First-principles data

crystal & symmetry & functional & volume [Å³ per atom] & expt. \\
\hline
PbMo6S8 & R-3 & DFT (r2SCAN) & 19 & volume 18.63 Å³/atom (diffraction) \\
GaMn$_6$YGe$_5$ & P-6m2 & DFT (r2SCAN) & 15 & - \\